Simulation summary

BaRuRhP2 (space group I-4m2); DFT (r2SCAN); lowest q = 0 optical phonon frequency ν_opt (minus sign if imaginary): 76.57 cm^-1
Ag4RhNi (space group I422); DFT (PBEsol); magnetization M: 0.16 μB per atom
K2PtS2 (space group Cmc21), at 4 GPa; vdW-DF3-opt1; volume per atom: 22.1 Å³ per atom [expt.: K2PtS2 (Immm) at ambient pressure: volume 23.82 Å³/atom (diffraction)]
V3W5 (space group Im-3m); optB88-vdW; volume per atom: 15.0 Å³ per atom
VNiIrPt (space group Pmmm); DFT (r2SCAN); magnetization M: 0.33 μB per atom
GaIn3As3Sb (space group Cm); DFT (r2SCAN); lowest q = 0 optical phonon frequency ν_opt (minus sign if imaginary): 43.87 cm^-1
RbCa2Cl5 (space group Immm); DFT (LDA); volume per atom: 25.0 Å³ per atom
Ba2SrCaS4 (space group P2/m), +2.25% uniaxial strain along [100], other dimensions held; PET-OMAD-S (machine-learned potential); strain energy: 3.436 meV atom⁻¹; σ (uniaxial, tension positive): 1.696 GPa
NaNbO3 (space group P4mm); DFT (r2SCAN); average ε∞: 4.786; orientationally averaged refractive index in the long-wavelength limit: 2.188; optical birefringence (extraordinary minus ordinary): -0.203
Cs2PtF4Cl2 (space group I4/mmm), +2% uniaxial strain along [001]; MN12-SX; calculated energy band gap: 3.88 eV
CsLiPbF6 (space group P312); SevenNet-l3i5 (machine-learned potential); formation energy from the elements: -2.48 eV/atom
In4N3P (space group Pm); DFT (PBEsol) (remark: without LO-TO splitting); ω_max(Γ): 534 cm^-1